First-principles data

Within hybrid DFT (HSE06), Mg2ZrPbO6 (R3) (+3% biaxial strain in the (0001) plane, other dimensions held) is found to have a mean distance to the nearest neighbour of 2.096 Å, a shortest distance from Mg to its first shell of neighbours of 2.108 Å and a longest distance from Mg to its first shell of neighbours of 2.249 Å. Within HISS, ordered Sr0.5Ca1.5Ge3 (Pm) is found to have a density of states within about 0.2 eV of the Fermi level of 0.091 states/eV per atom. Hf3SiO (Cmcm) (external pressure of 4.5 GPa) was studied in DFT (PBEsol), where its density of states within about 0.2 eV of the Fermi level equals 0.305 states/eV per atom. Within hybrid DFT (HSE06), Be2CuScTe4 (C2) is found to have a volume of 26.4 Å³/atom. L10 CoPt (P4/mmm) was studied in DFT (LDA), where its density of states within about 0.2 eV of the Fermi level equals 1.199 states/eV per atom, its mean Fermi velocity equals 3.783 10⁵ m/s, its spin polarisation near the Fermi level equals -46.16 % and its largest spin moment on one atom equals 1.669 μB. Measurements on it find an ordered moment of 1.7 μB (for Co, on a powder). Y3PdIn5 (P-62m) ([1-100] axis strained uniaxially by +1.5%) was studied in DFT (LDA), where its density of states within about 0.2 eV of the Fermi level equals 0.346 states/eV per atom. Ni2Mn (P-3m1) was studied in DFT (LDA) (remark: not the ground state), where its elastic constant C33 equals 324.0 GPa, its elastic constant C44 equals 39.36 GPa, its largest spin moment on one atom equals 2.048 μB, its magnetocrystalline anisotropy (positive for an easy axis) equals 0.090 meV/atom, its magnetocrystalline anisotropy per volume (positive for an easy axis) equals 1.399 MJ/m³ and its orbital moment of the most magnetic element equals -0.002 μB. Sb4S3 (R-3m) was studied in r2SCAN+D3(BJ), where its lattice constant a equals 4.016 Å, its lattice constant c equals 78.86 Å, its density equals 5.275 g/cm³ and its mean distance to the nearest neighbour equals 2.758 Å. NaAgPbSe2 (P2/c) was studied in hybrid DFT (HSE06), where its calculated band gap equals 1.53 eV. Bi2GeN2O2 (P-3m1) was studied in MACE-MPA-0 (machine-learned potential), where its volume equals 17.5 Å³/atom. Within DFT (PBEsol), Cd2Mg2SSe3 (P3m1) is found to have an elastic Debye temperature of 213.1 K. KSrAs (P4/nmm) was studied in PET-OMAD-S+D3(BJ) (machine-learned potential), where its formation energy equals -0.78 eV/atom. Within DFT (LDA), Nb3Mn5Co3Zn (P3m1) is found to have a density of states within about 0.4 eV of the Fermi level of 1.215 states/eV per atom and a largest spin moment on one atom of 0.000 μB. AlGeSb (P-3m1) was studied in PET-MAD-S 1.6 (machine-learned potential), where its formation energy equals -0.02 eV/atom. Within hybrid DFT (HSE06), Lu2Co3NiSi4 (Ibam) (ordered Ibam structure with 25% unlike-atom pairs) (remark: doubtful: it includes the strain energy of another functional's geometry) is found to have a formation energy of -0.71 eV/atom. As3N5 (C2/c) was studied in revPBE0, where its calculated smallest direct gap equals 4.199 eV. Within hybrid DFT (HSE06), Co2Ir4GaAl (P4/mmm) is found to have a magnetic moment of 0.58 μB/atom. Within DFT (PBEsol), Pb3Cd2S5 (I4/mmm) (-1.5% biaxial strain in the (100) plane) is found to have a volume of 23.1 Å³/atom. Within DFT (r2SCAN), Mo3Al2 (P4/mbm) is found to have a volume of 15.2 Å³/atom. Within rev-vdW-DF2, K2CuAgHf2O6 (Amm2) is found to have a volume of 16.0 Å³/atom. Ti3CrC4 (Cmmm) was studied in hybrid DFT (HSE06), where its density of states within about 0.2 eV of the Fermi level equals 0.152 states/eV per atom, its spin polarisation near the Fermi level equals 46.33 % and its largest spin moment on one atom equals 2.312 μB. Within DFT (PBEsol), GeSi3C3 (R3m) (external pressure of 10 GPa) is found to have a volume of 11.3 Å³/atom. Within PBEsol+DMFT, MnPd (P4/mmm) ((001) in-plane biaxial strain of +3%, no out-of-plane cell relaxation) (remark: not the ground state) is found to have a largest lasting moment of a d shell in the paramagnet of 4.005 μB and a largest instantaneous moment of a d shell of 4.080 μB. Ti3Ni3PtSb4 (Cm) (lattice parameters set to Ti3Ni3PtBi4 values) was studied in DFT (r2SCAN), where its electron effective mass equals 0.92 m_e.